Calculated properties

| Compound | Space group | System | experiment | Functional | Result |
|---|---|---|---|---|---|
| GaO₄Ta | I4₁md, no. 109 | start: r²SCAN | GaO4Ta (P2/c): band gap 4.61 eV (powder, diffuse reflectance) | GW (G₀W₀@r2SCAN) | theoretical electronic band gap 4.45 eV |
| Li2CaZr2N4 | R-3m | - | - | HSE | theoretical minimum direct energy gap 2.72 eV; bandgap calculated with spin–orbit coupling (SOC) 1.96 eV |